Computed values

trigonal Cd₄SeTe₃ (P3m1), +1% biaxial strain in the (0001) plane
functional: PW91
calculated smallest direct gap: 0.352 eV

GeC7 (P-43m)
functional: GFN1-xTB (tight binding)
calculated smallest direct gap: 4.478 eV

monoclinic Mg₂Cd₂Te₃Se (C2), -1.5% biaxial strain in the (001) plane, other dimensions held
functional: DFT-PBEsol
calculated smallest direct gap: 1.426 eV

tetragonal SbAlO₃ (P4mm), at 0.5 GPa
functional: HSE06@PBE
calculated smallest direct gap: 2.971 eV

rhombohedral SrSnO₂ (R3m)
functional: HSE06@PBE
calculated smallest direct gap: 3.347 eV

CdZnTe2 (P3m1)
functional: HSE06@PBE
calculated smallest direct gap: 1.458 eV

t-HfO₂, +3% uniaxial strain along [100]
functional: GW (G0W0@LDA)
calculated smallest direct gap: 6.368 eV
expt.: unstrained HfO2 (monoclinic, P21/c): smallest direct gap = 5.61 eV (powder, 300 K, diffuse reflectance)

Hf₂S₃Se, two-dimensional (2D) nanosheet, +0.75% uniaxial strain in its plane, at right angles to a shortest lattice vector
functional: HSE06@PBE
calculated smallest direct gap: 1.889 eV

WMo3O12 (Pm)
functional: rev-vdW-DF2
calculated smallest direct gap: 2.323 eV

Ta2O5 (Pmmn)
functional: DFT-PBE
calculated smallest direct gap: 2.891 eV
expt.: Ta2O5 (Amm2): band gap = 4.0 eV (powder, diffuse reflectance)

tetragonal Ca₂H₂ClBr (P4mm), -2% biaxial strain in the (001) plane
functional: DFT-PBE
calculated smallest direct gap: 3.940 eV

demicheleite-(Br) (BiSBr) (Pnma)
functional: HSE06@PBE
calculated smallest direct gap: 2.820 eV
expt.: BiSBr (Pnma): smallest direct gap = 2.25 eV (nanostructure, optical absorption)

cubic perovskite LaScO3 (Pm-3m)
functional: GW (G0W0@PBE)
calculated smallest direct gap: 3.849 eV
expt.: LaScO3 (Pnma): band gap = 6.0 eV (onset of optical conductivity)

10H-SiC (P3m1), +2% uniaxial strain along [1-100]
functional: PBE0@PBE
calculated smallest direct gap: 4.729 eV
expt.: unstrained SiC (3C, F-43m): smallest direct gap = 6.0 eV (298 K)

β-SnSe (Cmcm), -1.5% biaxial strain in the (010) plane
functional: LAK
calculated smallest direct gap: 0.770 eV
expt.: unstrained SnSe (orthorhombic, Pnma): smallest direct gap = 1.2 eV (300 K)

SnGe2Si3N8 (Pm), at 5 GPa
functional: SCAN
calculated smallest direct gap: 3.205 eV